{"formula": "Ca3Ni7Si2", "sg": "R-3m", "xc": "MACE-MPA-0 (machine-learned potential)", "volume [Å³/atom]": 15.0}
{"formula": "SnSiGe2C4", "sg": "I2_12_12_1", "xc": "r2SCAN", "volume [Å³/atom]": 12.4}
{"formula": "Sr2InAu3Sn4", "sg": "P-4m2", "xc": "PBEsol", "volume [Å³/atom]": 25.2}
{"formula": "BaSrSO", "sg": "I-4m2", "xc": "SG4", "volume [Å³/atom]": 24.4}
{"formula": "Mg2HgZnS4", "sg": "I-42m", "xc": "PBEsol", "volume [Å³/atom]": 22.3}
{"formula": "CdAs2", "sg": "P2_1/c", "xc": "PET-MAD-S 1.6 (machine-learned potential)", "volume [Å³/atom]": 27.5}
{"formula": "Mg4NiO5", "sg": "C2/m", "xc": "PBEsol", "volume [Å³/atom]": 9.2}
{"formula": "A15 V3Pt", "sg": "Pm-3n", "measured": "volume = 13.89 Å³/atom (diffraction)", "xc": "HSE06", "volume [Å³/atom]": 13.5}
{"formula": "Sc2Te3", "sg": "Fddd", "measured": "volume = 29.41 Å³/atom (298 K, diffraction)", "xc": "HSE06", "volume [Å³/atom]": 30.1}
{"formula": "CsPbInBr6", "sg": "P312", "xc": "r2SCAN", "volume [Å³/atom]": 42.9}
{"formula": "InMn2Rh3", "sg": "P4/mmm", "xc": "PET-OMat-S (machine-learned potential)", "volume [Å³/atom]": 15.0}
{"formula": "HgVO3", "sg": "P-1", "xc": "PET-MAD-S 1.6+D3(BJ) (machine-learned potential)", "volume [Å³/atom]": 14.1}
{"formula": "NiSbTe", "sg": "P213", "xc": "PBEsol", "volume [Å³/atom]": 20.5}
{"formula": "ScTi2N2", "sg": "Immm", "xc": "PBEsol", "volume [Å³/atom]": 12.1}
{"formula": "LaTl5S4", "sg": "C2/m", "xc": "HSE06", "volume [Å³/atom]": 32.2}
{"formula": "Cs4IrSO3", "sg": "Cm", "xc": "SevenNet-0 (machine-learned potential)", "volume [Å³/atom]": 30.0}
{"formula": "Sc4InSeS2", "sg": "P2/m", "xc": "PBEsol", "volume [Å³/atom]": 19.3}
{"formula": "Ta4Nb4Ru", "sg": "I4/mmm", "xc": "PET-OMat-S (machine-learned potential)", "volume [Å³/atom]": 17.7}
{"formula": "In3Ga3STe5", "sg": "Cm", "xc": "PET-OMat-S+D3(BJ) (machine-learned potential)", "volume [Å³/atom]": 30.5}
{"formula": "PdSe6I2", "sg": "P-1", "xc": "r²SCAN+D3(BJ)-ATM", "volume [Å³/atom]": 29.2}
{"formula": "Rh5Pt2", "sg": "I4/mmm", "xc": "SevenNet-0 (machine-learned potential)", "volume [Å³/atom]": 14.6}
{"formula": "Ca3Ag6Sn4Si2", "sg": "C2/m", "xc": "r2SCAN", "volume [Å³/atom]": 22.7}
{"formula": "CaLaCuGa", "sg": "F-43m", "xc": "PBEsol", "volume [Å³/atom]": 23.5}
{"formula": "Sc4HfRu", "sg": "P4/mmm", "xc": "PBEsol", "volume [Å³/atom]": 21.0}